crystal & space group & experimental value & functional & cell volume per atom [A^3/atom] \\
\hline
LaFeO$_3$ & R-3c & LaFeO3 (Pnma): volume = 12.14 Å³/atom (275 K, diffraction) & MACE-MPA-0 (machine-learned potential) & 12.5 \\